Computed values

compound & symmetry & observed & functional & result \\
\hline
orthorhombic Cs$_{2}$PtAs$_{2}$ & Cmcm & - & hybrid DFT (HSE06) & calculated band gap 1.56 eV \\
cubic ZrPdSb & F$\bar{4}$3m & ZrPdSb (Pnma): volume 19.17 Å³/atom (diffraction) & DFT (r2SCAN) & volume 21.7 Å³/atom \\